Relaxed structures from a DFT study of interstitial P in LaAlO3 (R-3c)

They can include metastable forms and reference structures, such as a clean host or a free molecule. Learned potentials proposed many of the starting structures, and made any amorphous part.

A periodic cell (Al16La16O48P, net moment 1 μB), relaxed in HSE06:
81
Lattice="-5.3688 3.0997 8.7405 -5.3688 -3.0997 -8.7405 0 -6.1993 8.7405" pbc="T T T"
La -5.466 -3.097 -5.496
Al -8.052 -1.565 -4.304
O -6.52 -2.331 -3.487
O -4.056 -2.203 -3.254
O -5.259 -4.691 -3.229
Al -5.35 -3.068 -2.207
O -6.742 -3.893 -1.165
La -5.414 -6.191 -1.065
O -5.503 -1.521 -1.083
O -4.033 -3.772 -1.022
La -8.004 -1.541 -0.997
La -2.756 -1.479 -0.9
Al -2.676 -4.634 -0.004
Al -0.019 -0.032 -0.002
Al -8.042 -4.653 0.056
O -6.668 -5.519 0.929
O -9.426 -0.98 0.936
O -5.241 -7.773 1.108
La -5.387 -3.113 1.099
O -2.569 -3.085 1.122
O -4.082 -0.835 1.086
O -4.024 -5.333 1.161
O -7.837 -3.144 1.216
O -6.734 -0.694 1.159
O -1.381 -0.7 1.18
Al -5.454 -6.153 2.155
Al -8.12 -1.52 2.198
Al -2.725 -1.54 2.233
O -8.498 0.162 2.973
O -6.876 -6.971 3.125
La -5.37 -0.032 3.147
O -5.647 -4.536 3.205
O -9.466 -2.375 3.231
O -4.104 -2.377 3.202
La -8.094 -4.683 3.29
La -2.74 -4.608 3.272
O -2.868 0.016 3.295
O -4.254 -6.724 3.365
O -1.416 -2.247 3.384
O -6.797 -2.08 3.47
Al -2.949 -7.633 4.045
Al -0.049 -3.091 4.361
Al -5.399 -3.05 4.402
O -5.633 0.938 5.241
O -4.029 -3.97 5.35
O -2.579 -6.13 5.376
O -9.381 -3.984 5.358
O -7.889 -6.209 5.501
La -5.385 -6.194 5.501
La -8.194 -1.784 5.51
La -2.638 -1.55 5.488
P -7.174 0.672 5.533
O -6.706 -3.798 5.564
O -1.311 -3.803 5.576
O -5.12 -1.58 5.588
O -3.51 0.615 5.867
Al -2.726 -4.641 6.55
Al -8.058 -4.687 6.566
Al -5.112 -0.049 6.71
O -9.448 -5.474 7.578
O -4.07 -5.488 7.587
O -8.257 -3.104 7.63
O -2.858 -3.085 7.64
O -1.4 -5.352 7.736
O -6.749 -5.327 7.749
La -5.377 -3.066 7.674
O -6.62 -0.937 7.673
O -5.534 1.531 7.67
O -4.046 -0.732 7.963
Al -5.4 -6.173 8.749
La -8.098 -4.62 9.736
O -6.692 -2.405 9.74
La -2.711 -4.621 9.847
O -5.219 -4.655 9.862
La -5.411 -0.012 9.852
O -3.957 -2.325 10.018
Al -5.422 -3.113 10.961
O -6.902 -3.894 11.81
O -5.585 -1.537 12.024
O -4.159 -3.83 12.239
La -5.41 -2.938 14.253

A periodic cell (Al16La16O48P, charge -1), relaxed in HSE06 with forces of up to 0.15 eV/Å left:
81
Lattice="-5.3688 3.0997 8.7405 -5.3688 -3.0997 -8.7405 0 -6.1993 8.7405" pbc="T T T"
La -5.431 -3.088 -5.508
Al -8.037 -1.571 -4.3
O -6.46 -2.306 -3.521
O -5.242 -4.672 -3.251
O -4.006 -2.19 -3.195
Al -5.345 -3.065 -2.213
O -6.726 -3.922 -1.171
La -5.416 -6.194 -1.08
O -5.519 -1.536 -1.073
O -4.028 -3.783 -1.022
La -8.025 -1.527 -0.981
La -2.744 -1.519 -0.962
Al -2.684 -4.647 0.01
Al -8.046 -4.655 0.057
O -6.681 -5.503 0.953
O -9.449 -0.965 0.982
O -5.262 -7.757 1.06
La -5.393 -3.112 1.089
O -2.574 -3.073 1.108
O -4.087 -0.836 1.074
O -6.754 -0.686 1.148
O -4.047 -5.316 1.168
O -7.844 -3.13 1.195
O -1.396 -0.674 1.167
Al -5.459 -6.161 2.154
Al -8.12 -1.528 2.208
Al -2.727 -1.529 2.216
O -8.459 0.142 3.026
O -6.867 -6.988 3.111
La -5.395 -0.043 3.147
O -5.623 -4.569 3.246
O -9.443 -2.406 3.24
O -4.098 -2.388 3.199
O -4.248 -6.803 3.321
La -8.114 -4.7 3.321
La -2.764 -4.588 3.266
O -2.874 0.009 3.305
O -1.403 -2.239 3.362
O -6.778 -2.112 3.437
Al -2.915 -7.582 4.144
Al -0.043 -3.093 4.369
Al -5.413 -3.041 4.411
O -5.437 0.93 5.189
O -2.732 -5.964 5.271
O -9.426 -4.008 5.382
O -4.079 -3.87 5.415
O -7.878 -6.211 5.489
La -5.384 -6.182 5.486
La -8.155 -1.727 5.512
La -2.644 -1.553 5.479
P -7.029 0.688 5.493
O -6.745 -3.789 5.556
O -1.342 -3.756 5.579
O -5.143 -1.57 5.586
O -3.4 0.58 5.908
Al -2.766 -4.612 6.541
Al -8.092 -4.695 6.564
Al -5.122 -0.068 6.705
O -9.448 -5.506 7.583
O -4.08 -5.501 7.579
O -8.274 -3.114 7.647
O -1.41 -5.399 7.67
O -6.756 -5.324 7.746
La -5.393 -3.072 7.669
O -2.854 -3.112 7.688
O -6.607 -0.968 7.734
O -5.494 1.495 7.701
O -4.047 -0.758 7.952
Al -5.402 -6.18 8.74
Al -5.395 3.06 8.726
La -8.102 -4.624 9.781
La -2.724 -4.63 9.849
O -6.732 -2.427 9.776
O -5.227 -4.651 9.852
La -5.416 -0.027 9.85
O -3.984 -2.296 10.017
Al -5.422 -3.108 10.967
O -6.872 -3.884 11.84
O -5.602 -1.532 12.032
O -4.116 -3.804 12.2
La -5.541 -2.99 14.224

A periodic cell (Al16La16O48P, net moment 1 μB), relaxed in HSE06 with forces of up to 0.18 eV/Å left:
81
Lattice="-5.3688 3.0997 8.7405 -5.3688 -3.0997 -8.7405 0 -6.1993 8.7405" pbc="T T T"
La -5.395 -3.103 -5.457
Al -8.028 -1.572 -4.357
O -5.429 -4.525 -3.466
O -4.056 -2.18 -3.236
O -6.76 -2.261 -3.131
Al -5.355 -3.135 -2.175
La -2.252 -1.284 -1.452
O -3.978 -4.257 -1.404
La -5.367 -6.202 -1.083
O -6.668 -4.05 -1.087
La -8.019 -1.559 -1.073
O -5.507 -1.632 -0.969
Al -5.359 0.011 0.03
P -3.912 -2.387 0.088
O -5.312 -7.667 0.99
O -2.531 -3.062 1.014
O -8.147 -3.025 0.996
O -4.12 -5.292 1.113
O -6.797 -0.643 1.149
O -1.41 -0.609 1.09
O -6.869 -5.491 1.211
O -9.486 -0.742 1.21
La -5.823 -3.344 1.417
O -4.087 -0.4 1.416
Al -5.374 -6.256 2.207
Al -8.13 -1.508 2.212
Al -2.692 -1.482 2.228
O -1.294 -2.377 3.139
O -3.968 -6.969 3.198
La -2.707 -4.617 3.238
O -3.994 -2.466 3.241
O -6.638 -7.143 3.281
La -8.152 -4.689 3.33
O -9.372 -2.466 3.269
O -6.749 -2.302 3.313
La -5.39 -0.001 3.313
O -5.474 -4.743 3.411
O -8.157 -0.059 3.377
O -2.627 -0.114 3.484
Al -5.369 -3.104 4.428
Al -0.035 -3.074 4.364
O -8.053 -6.102 5.323
O -2.592 -6.098 5.313
La -8.047 -1.554 5.428
O -5.281 -1.496 5.364
O -6.682 0.748 5.42
La -5.36 -6.239 5.505
O -4.101 -3.886 5.54
O -6.774 -3.741 5.516
O -1.429 -3.7 5.461
La -2.663 -1.54 5.479
O -4.057 0.91 5.48
O -9.468 -3.842 5.573
Al -2.691 -4.589 6.527
Al -5.309 -0.048 6.533
Al -8.03 -4.662 6.583
O -6.625 -5.51 7.519
O -1.195 -5.357 7.523
O -3.96 -0.818 7.539
O -9.293 -5.577 7.642
O -3.937 -5.567 7.62
La -5.391 -3.118 7.632
O -6.646 -0.921 7.598
O -2.76 -3.189 7.749
O -5.306 1.472 7.74
O -8.001 -3.275 7.831
Al -8.058 -1.631 8.695
Al -2.759 -1.596 8.712
Al -10.682 -6.164 8.77
O -5.428 -4.502 9.641
La -8.037 -4.659 9.848
La -2.704 -4.652 9.821
O -4.138 -2.186 9.842
La -5.389 0.007 9.814
O -6.805 -2.266 9.954
Al -5.404 -3.104 10.893
O -3.969 -3.914 11.91
O -6.66 -4.019 11.96
O -5.387 -1.651 12.155
Al -8.064 -4.648 13.043
La -5.269 -3.064 14.15

A periodic cell (Al16La16O48P, charge -3), relaxed in HSE06 with forces of up to 0.18 eV/Å left:
81
Lattice="-5.3688 3.0997 8.7405 -5.3688 -3.0997 -8.7405 0 -6.1993 8.7405" pbc="T T T"
La -5.405 -3.179 -5.522
Al -5.359 -6.219 -4.304
Al -8.042 -1.541 -4.295
O -4.778 -2.329 -3.656
O -5.163 -4.7 -3.214
O -7.036 -2.539 -3.035
P -2.723 -1.571 -2.871
Al -5.432 -3.119 -2.169
La -5.344 -6.184 -1.129
La -8.075 -1.538 -1.119
O -6.617 -4.061 -1.005
O -4.005 -3.773 -1.034
O -5.513 -1.567 -1.032
La -2.692 -1.539 -0.551
Al -2.698 -4.659 -0.019
Al -8.05 -4.649 0.055
O -5.212 -7.735 1.02
O -4.147 -5.253 1.057
O -7.86 -3.094 1.114
La -5.412 -3.13 1.108
O -9.466 -0.94 1.051
O -6.779 -0.614 1.069
O -6.816 -5.554 1.166
O -2.504 -3.128 1.21
O -4.126 -0.877 1.226
O -1.395 -0.597 1.227
Al -5.391 -6.207 2.169
Al -8.037 -1.571 2.161
Al -2.68 -1.55 2.348
O -3.933 -6.814 3.067
O -8.254 -0.044 3.119
La -2.72 -4.581 3.204
O -9.339 -2.485 3.248
La -5.28 -0.027 3.227
O -6.632 -7.167 3.264
O -5.508 -4.657 3.306
O -3.971 -2.441 3.33
O -6.611 -2.185 3.279
O -1.284 -2.23 3.349
La -8.051 -4.656 3.393
O -2.803 -0.023 3.38
Al -5.378 -3.102 4.438
O -2.393 -5.563 5.089
O -6.322 0.256 5.092
O -7.797 -6.173 5.436
O -9.487 -4.082 5.444
La -5.143 -6.284 5.512
O -6.829 -3.673 5.47
La -2.691 -1.556 5.549
La -8.059 -1.319 5.495
O -4.161 -3.964 5.573
O -5.054 -1.68 5.637
O -4.059 0.986 5.57
O -1.357 -3.498 5.692
Al -8.053 -4.655 6.487
Al -2.671 -4.579 6.579
Al -5.321 -0.035 6.571
O -9.305 -5.571 7.629
O -6.643 -5.279 7.645
La -5.363 -3.115 7.612
O -3.95 -5.505 7.702
O -1.281 -5.317 7.67
O -8.222 -3.125 7.653
O -6.644 -0.904 7.659
O -3.935 -0.634 7.734
O -5.488 1.504 7.725
O -2.866 -3.11 7.771
Al -10.721 -6.201 8.723
Al -5.373 -6.174 8.734
La -8.055 -4.654 9.629
O -5.169 -4.602 9.777
O -6.792 -2.452 9.784
La -2.689 -4.591 9.865
O -4.096 -2.137 9.905
La -5.32 -0.025 9.855
Al -5.359 -3.078 10.909
O -6.6 -4.048 11.82
O -3.937 -3.764 12.013
O -5.572 -1.552 12.033
Al -8.048 -4.661 12.537
La -5.595 -3.257 14.246

A periodic cell (Al16La16O48P, charge +5), relaxed in DD-RSH-CAM:
81
Lattice="-5.3688 3.0997 8.7405 -5.3688 -3.0997 -8.7405 0 -6.1993 8.7405" pbc="T T T"
La -5.318 -3.102 -5.46
O -4.136 -2.266 -3.436
O -5.381 -4.628 -3.26
O -6.885 -2.421 -3.167
Al -5.342 -3.017 -2.274
O -3.971 -3.765 -1.178
La -2.704 -1.627 -1.151
O -5.331 -1.458 -1.208
La -7.997 -1.235 -1.205
La -5.328 -6.241 -1.065
O -6.619 -3.802 -0.979
P -8.011 -4.189 -0.569
Al -2.758 -4.663 0.031
Al -10.673 -0.069 -0.032
O -8.18 -3.743 0.896
O -6.803 -0.942 0.948
O -4.285 -5.362 0.966
O -9.409 -1.015 1.036
O -1.386 -0.88 0.964
O -2.734 -3.145 1.115
O -4.076 -0.859 1.091
O -5.3 -7.93 1.174
La -5.28 -3.074 1.176
O -6.826 -5.807 1.309
Al -2.705 -1.618 2.15
Al -8.059 -1.422 2.234
Al -5.373 -6.262 2.252
O -3.857 -6.842 3.188
O -6.678 -2.284 3.184
O -1.304 -2.25 3.237
La -5.409 0.019 3.226
O -2.692 0.018 3.199
O -8.057 0.081 3.191
La -2.721 -4.662 3.284
O -5.401 -4.617 3.338
O -9.294 -2.36 3.297
O -3.979 -2.356 3.3
O -6.456 -7.13 3.505
La -7.956 -4.421 3.645
Al -7.967 -7.728 4.342
Al -0.029 -3.082 4.386
Al -5.331 -3.043 4.4
O -4.209 1.005 5.129
La -2.668 -1.539 5.184
La -5.316 -6.199 5.443
O -8.056 -6.123 5.414
O -2.692 -6.227 5.48
O -9.468 -3.873 5.525
O -6.777 -3.718 5.482
O -1.466 -3.748 5.512
La -8.105 -1.464 5.523
O -5.294 -1.481 5.456
O -6.892 0.675 5.513
O -4.07 -3.855 5.577
Al -5.431 0.104 6.429
Al -2.7 -4.745 6.477
Al -8.085 -4.57 6.603
O -3.705 -0.421 7.353
O -5.373 1.616 7.502
O -6.675 -5.351 7.583
O -1.301 -5.275 7.631
La -5.501 -3.147 7.564
O -8.111 -3.048 7.646
O -9.342 -5.401 7.699
O -6.588 -0.8 7.734
O -3.928 -5.32 7.752
O -2.804 -2.595 7.988
Al -5.375 -6.193 8.731
O -4.735 -2.205 9.551
La -2.539 -5.085 9.771
La -8.104 -4.619 9.848
O -5.507 -4.747 9.906
La -5.503 0.037 9.875
O -7.093 -2.468 10.033
Al -3.139 -2.484 10.004
Al -5.56 -3.092 10.905
O -3.668 -3.447 11.434
O -5.461 -1.516 12.045
O -6.515 -3.94 12.195
Al -8.039 -4.628 13.083
La -5.397 -3.039 14.192

A periodic cell (Al16La16O48P, charge +4, net moment 1 μB), relaxed in DD-RSH-CAM with forces of up to 0.12 eV/Å left:
81
Lattice="-5.3688 3.0997 8.7405 -5.3688 -3.0997 -8.7405 0 -6.1993 8.7405" pbc="T T T"
La -5.353 -3.103 -5.459
O -6.631 -2.232 -3.524
O -5.357 -4.582 -3.265
O -3.935 -2.316 -3.144
Al -5.409 -3.063 -2.199
La -5.295 -6.242 -1.21
O -6.865 -3.809 -1.245
La -2.672 -1.58 -1.134
La -8.073 -1.514 -1.083
O -5.512 -1.544 -1.128
O -4.129 -3.88 -0.966
Al -5.395 -0.035 -0.028
O -6.507 -5.605 0.756
O -3.988 -0.879 0.95
La -5.344 -3.031 1.038
O -9.296 -0.88 0.959
O -5.032 -7.789 1.12
O -2.532 -3.081 1.098
O -7.861 -3.208 1.2
O -6.632 -0.766 1.181
O -1.27 -0.708 1.212
O -3.739 -5.388 1.286
Al -4.931 -6.334 2.091
P -7.24 -5.669 2.106
Al -2.726 -1.577 2.205
Al -8.039 -1.487 2.182
O -7.017 -7.05 2.769
O -5.912 -4.949 2.903
O -4.185 -2.447 3.144
O -9.536 -2.192 3.248
O -8.176 0.085 3.233
La -2.581 -4.593 3.339
La -5.408 0.032 3.306
O -2.918 -0.025 3.285
O -1.471 -2.268 3.386
O -4.17 -6.915 3.527
O -6.801 -2.188 3.482
La -8.279 -4.094 3.731
Al -2.692 -7.7 4.379
Al -0.135 -2.992 4.416
Al -2.821 1.558 4.405
Al -5.378 -2.927 4.475
O -4.077 -3.998 5.251
O -6.631 0.766 5.346
O -7.938 -6.118 5.4
La -2.685 -1.479 5.439
La -5.399 -6.182 5.531
O -2.544 -6.194 5.507
O -1.371 -3.798 5.521
O -5.188 -1.501 5.541
O -9.474 -3.775 5.586
O -6.68 -3.777 5.56
La -8.09 -1.35 5.56
O -3.917 0.797 5.689
Al -2.721 -4.616 6.516
Al -8.036 -4.649 6.645
Al -5.368 0.033 6.609
O -4.09 -5.465 7.55
O -6.826 -0.752 7.527
O -9.412 -5.487 7.558
La -5.404 -3.073 7.635
O -2.915 -3.031 7.557
O -6.745 -5.412 7.731
O -1.357 -5.317 7.74
O -8.089 -3.114 7.737
O -5.531 1.584 7.655
O -4.199 -0.741 7.919
Al -2.715 -1.474 8.592
Al -10.684 -6.19 8.749
Al -7.992 -1.528 8.769
La -2.813 -4.989 9.609
O -6.364 -2.26 9.717
La -7.895 -4.702 9.803
O -5.253 -4.657 9.857
La -5.42 0.102 9.858
O -3.379 -2.558 10.148
Al -5.371 -3.129 11.045
O -6.862 -3.805 11.895
O -5.399 -1.471 12.042
O -4.264 -3.92 12.267
La -5.407 -3.109 14.276

A periodic cell (Al16La16O48P, charge +3), relaxed in DD-RSH-CAM with forces of up to 0.10 eV/Å left:
81
Lattice="-5.3688 3.0997 8.7405 -5.3688 -3.0997 -8.7405 0 -6.1993 8.7405" pbc="T T T"
La -5.335 -3.152 -5.454
O -6.729 -2.343 -3.395
O -5.319 -4.592 -3.237
O -4.008 -2.251 -3.217
Al -5.397 -3.075 -2.18
La -5.327 -6.213 -1.158
O -6.746 -3.943 -1.098
La -2.675 -1.561 -1.111
La -8.067 -1.533 -1.095
O -5.519 -1.547 -1.121
O -4.024 -3.78 -1.028
Al -5.378 -0.04 -0.034
O -6.652 -5.804 0.91
O -9.343 -0.963 0.949
La -5.359 -3.034 1.041
O -4.006 -0.876 0.982
O -4.895 -7.814 1.061
O -2.488 -3.054 1.096
O -6.669 -0.746 1.136
O -3.935 -5.245 1.175
O -7.854 -3.202 1.222
O -1.306 -0.623 1.21
Al -4.84 -6.401 2.053
Al -8.038 -1.497 2.163
Al -2.713 -1.547 2.205
P -7.031 -5.796 2.421
O -6.64 -7.218 2.936
O -5.79 -4.983 3.002
O -4.157 -2.495 3.159
O -9.554 -2.188 3.249
O -8.177 0.076 3.205
La -2.597 -4.579 3.315
O -2.946 -0.006 3.296
La -5.402 0.055 3.3
O -3.952 -6.818 3.449
O -6.784 -2.184 3.438
O -1.459 -2.197 3.4
La -8.402 -4.121 3.649
Al -0.175 -2.982 4.44
Al -2.8 1.55 4.406
Al -5.401 -2.939 4.474
O -7.856 -6.119 5.346
O -4.14 -4.043 5.299
O -6.709 0.686 5.39
La -5.361 -6.203 5.526
O -2.491 -6.196 5.529
O -6.76 -3.708 5.525
O -1.445 -3.735 5.517
O -5.166 -1.493 5.516
La -2.69 -1.475 5.507
O -9.55 -3.841 5.581
La -8.081 -1.39 5.57
O -4.042 0.927 5.59
Al -2.712 -4.617 6.539
Al -8.033 -4.645 6.608
Al -5.374 0.051 6.582
O -9.357 -5.588 7.515
O -4.025 -5.515 7.583
O -2.942 -3.043 7.575
O -6.722 -0.841 7.583
O -5.603 1.588 7.644
O -6.683 -5.361 7.678
O -8.17 -3.117 7.706
La -5.394 -3.049 7.687
O -1.317 -5.24 7.76
O -4.054 -0.577 7.755
Al -10.682 -6.197 8.735
Al -2.799 -1.506 8.709
Al -8.015 -1.53 8.766
La -2.85 -4.87 9.681
La -7.821 -4.695 9.793
O -5.263 -4.693 9.826
O -6.672 -2.382 9.796
O -4.076 -2.252 9.818
La -5.388 0.032 9.815
Al -5.315 -3.056 10.947
O -6.684 -3.895 11.976
O -4.077 -3.817 12.105
O -5.493 -1.438 12.062
Al -8.017 -4.612 13.116
La -5.398 -3.097 14.23

A periodic cell (Al16La16O48P, charge +2, net moment 1 μB), relaxed in DD-RSH-CAM:
81
Lattice="-5.3688 3.0997 8.7405 -5.3688 -3.0997 -8.7405 0 -6.1993 8.7405" pbc="T T T"
La -5.359 -3.107 -5.463
O -5.272 -4.595 -3.306
O -4.11 -2.166 -3.333
O -6.807 -2.372 -3.182
Al -5.398 -3.091 -2.239
La -2.319 -1.288 -1.412
O -3.842 -3.68 -1.157
La -5.38 -6.191 -1.082
La -8.061 -1.567 -1.08
O -6.608 -4.011 -1.04
O -5.353 -1.597 -1.045
P -4.065 -2.46 0.084
O -2.61 -2.954 0.875
O -5.261 -7.673 0.995
O -8.177 -3.059 1.042
O -4.132 -5.241 1.091
O -4.05 -0.869 1.075
O -6.784 -0.693 1.107
O -1.393 -0.59 1.1
O -6.88 -5.546 1.2
O -9.478 -0.772 1.177
La -5.907 -3.402 1.523
Al -5.36 -6.272 2.202
Al -8.138 -1.499 2.214
Al -2.654 -1.508 2.227
O -3.921 -6.91 3.177
O -3.98 -2.494 3.242
O -1.287 -2.301 3.176
O -6.606 -7.188 3.282
La -2.707 -4.652 3.278
O -9.376 -2.424 3.295
O -2.804 -0.06 3.341
O -8.157 -0.021 3.317
La -5.388 -0.015 3.286
O -5.507 -4.758 3.435
La -8.189 -4.694 3.376
O -6.754 -2.247 3.372
Al -0.02 -3.082 4.375
Al -2.674 1.531 4.368
Al -5.361 -3.099 4.459
O -2.563 -6.121 5.343
O -7.965 -6.138 5.376
O -1.425 -3.695 5.448
La -8.028 -1.542 5.445
O -5.235 -1.502 5.386
La -5.368 -6.204 5.467
O -9.468 -3.934 5.514
O -4.093 -3.911 5.526
O -6.771 -3.72 5.541
La -2.69 -1.544 5.461
O -6.736 0.701 5.452
O -4.092 0.93 5.45
Al -2.678 -4.584 6.527
Al -5.311 -0.041 6.535
Al -8.042 -4.648 6.58
O -1.204 -5.346 7.54
O -3.91 -0.75 7.532
O -9.282 -5.577 7.647
O -3.927 -5.524 7.625
O -6.626 -5.409 7.593
La -5.346 -3.128 7.644
O -6.581 -0.967 7.636
O -8.175 -3.143 7.722
O -2.749 -3.147 7.702
O -5.354 1.491 7.713
Al -5.374 -6.174 8.728
Al -7.999 -1.635 8.731
Al -2.753 -1.594 8.701
Al -10.684 -6.163 8.762
La -8.049 -4.672 9.833
La -2.687 -4.653 9.833
O -5.284 -4.64 9.775
O -4.166 -2.215 9.783
La -5.343 0.005 9.818
O -6.821 -2.351 9.927
Al -5.385 -3.114 10.908
O -3.931 -3.811 11.946
O -6.617 -4.031 11.991
O -5.428 -1.606 12.089
Al -8.057 -4.646 13.036
La -5.284 -3.072 14.142

A periodic cell (Al16La16O48P, net moment 1 μB), relaxed in DD-RSH-CAM:
81
Lattice="-5.3688 3.0997 8.7405 -5.3688 -3.0997 -8.7405 0 -6.1993 8.7405" pbc="T T T"
La -5.468 -3.097 -5.49
Al -8.047 -1.567 -4.301
O -6.534 -2.34 -3.474
O -4.081 -2.197 -3.27
O -5.259 -4.692 -3.23
Al -5.347 -3.067 -2.208
O -6.734 -3.897 -1.159
La -5.416 -6.19 -1.063
O -5.499 -1.522 -1.078
O -4.025 -3.771 -1.03
La -7.999 -1.543 -1.003
La -2.761 -1.472 -0.878
Al -8.04 -4.652 0.057
O -6.676 -5.515 0.945
O -9.425 -0.973 0.935
O -5.249 -7.769 1.1
O -4.032 -5.329 1.149
La -5.391 -3.113 1.102
O -2.577 -3.081 1.125
O -4.087 -0.833 1.096
O -7.846 -3.14 1.21
O -6.734 -0.69 1.158
O -1.382 -0.705 1.179
Al -5.451 -6.151 2.155
Al -8.122 -1.517 2.195
Al -2.725 -1.54 2.24
O -8.495 0.16 2.967
O -6.866 -6.973 3.133
La -5.36 -0.028 3.145
O -5.636 -4.537 3.211
O -9.466 -2.373 3.234
O -4.1 -2.374 3.21
O -4.243 -6.725 3.346
La -8.091 -4.681 3.29
La -2.737 -4.607 3.275
O -2.86 0.014 3.296
O -1.414 -2.248 3.384
O -6.794 -2.082 3.462
Al -2.949 -7.639 4.025
Al -0.05 -3.091 4.36
Al -5.396 -3.048 4.407
O -5.657 0.917 5.261
O -2.587 -6.113 5.371
O -9.382 -3.986 5.358
O -4.029 -3.96 5.363
O -7.891 -6.207 5.497
La -5.377 -6.198 5.502
La -8.192 -1.79 5.514
La -2.638 -1.547 5.491
P -7.193 0.689 5.532
O -6.71 -3.797 5.56
O -1.308 -3.803 5.577
O -5.123 -1.582 5.591
O -3.523 0.626 5.858
Al -8.056 -4.69 6.563
Al -2.724 -4.642 6.552
Al -5.107 -0.05 6.708
O -9.447 -5.478 7.573
O -4.066 -5.489 7.594
O -8.253 -3.106 7.628
O -2.846 -3.091 7.648
O -1.397 -5.361 7.732
O -6.749 -5.331 7.744
La -5.377 -3.065 7.671
O -6.613 -0.936 7.688
O -5.527 1.524 7.677
O -4.032 -0.738 7.948
Al -5.402 -6.171 8.749
Al -8.042 -1.533 8.736
Al -5.386 3.066 8.736
La -8.1 -4.62 9.727
O -6.7 -2.404 9.748
La -2.71 -4.622 9.849
La -5.409 -0.013 9.847
O -5.224 -4.653 9.857
O -3.965 -2.322 10.012
Al -5.428 -3.113 10.956
O -6.898 -3.896 11.806
O -5.58 -1.541 12.029
O -4.157 -3.839 12.232
La -5.412 -2.941 14.245

A periodic cell (Al16La16O48P, charge -1), relaxed in DD-RSH-CAM with forces of up to 0.12 eV/Å left:
81
Lattice="-5.3688 3.0997 8.7405 -5.3688 -3.0997 -8.7405 0 -6.1993 8.7405" pbc="T T T"
La -5.424 -3.089 -5.503
Al -8.033 -1.571 -4.298
O -6.465 -2.304 -3.514
O -5.25 -4.673 -3.25
O -4.016 -2.191 -3.202
Al -5.345 -3.063 -2.215
O -6.726 -3.916 -1.167
La -5.414 -6.192 -1.08
O -5.509 -1.535 -1.07
O -4.028 -3.786 -1.025
La -8.023 -1.526 -0.985
La -2.747 -1.521 -0.957
Al -2.683 -4.647 0.011
Al -8.046 -4.656 0.056
O -6.681 -5.495 0.959
O -9.444 -0.957 0.981
O -5.273 -7.759 1.058
La -5.396 -3.116 1.09
O -2.584 -3.071 1.11
O -4.085 -0.826 1.081
O -6.747 -0.695 1.149
O -4.044 -5.324 1.165
O -7.856 -3.13 1.192
O -1.391 -0.683 1.166
Al -5.458 -6.161 2.156
Al -8.121 -1.525 2.207
Al -2.724 -1.53 2.218
O -8.453 0.144 3.021
O -6.866 -6.983 3.114
O -5.61 -4.568 3.248
O -9.446 -2.397 3.241
O -4.099 -2.376 3.203
La -5.386 -0.042 3.151
O -4.249 -6.811 3.315
La -8.113 -4.701 3.32
La -2.764 -4.585 3.265
O -2.859 0.01 3.303
O -1.404 -2.244 3.361
O -6.776 -2.116 3.434
Al -2.918 -7.58 4.139
Al -0.042 -3.093 4.368
Al -5.41 -3.04 4.415
O -5.451 0.919 5.204
O -2.746 -5.958 5.27
O -9.425 -4.008 5.381
O -4.075 -3.86 5.419
O -7.885 -6.211 5.488
La -5.384 -6.185 5.487
La -8.162 -1.733 5.512
La -2.643 -1.558 5.48
P -7.034 0.698 5.495
O -6.742 -3.793 5.555
O -1.338 -3.764 5.575
O -5.15 -1.57 5.592
O -3.406 0.583 5.897
Al -2.767 -4.612 6.539
Al -8.092 -4.696 6.562
Al -5.115 -0.068 6.705
O -9.45 -5.5 7.583
O -4.083 -5.494 7.583
O -8.265 -3.116 7.647
O -1.41 -5.411 7.664
O -6.76 -5.333 7.745
La -5.392 -3.069 7.669
O -2.84 -3.115 7.688
O -6.608 -0.963 7.742
O -5.476 1.491 7.705
O -4.042 -0.766 7.941
Al -5.403 -6.179 8.741
Al -5.392 3.057 8.724
La -8.101 -4.627 9.78
La -2.726 -4.628 9.848
O -6.732 -2.421 9.777
La -5.417 -0.025 9.846
O -5.242 -4.653 9.855
O -3.986 -2.302 10.012
Al -5.428 -3.107 10.965
O -6.879 -3.868 11.843
O -5.592 -1.532 12.032
O -4.121 -3.813 12.195
La -5.538 -2.989 14.223
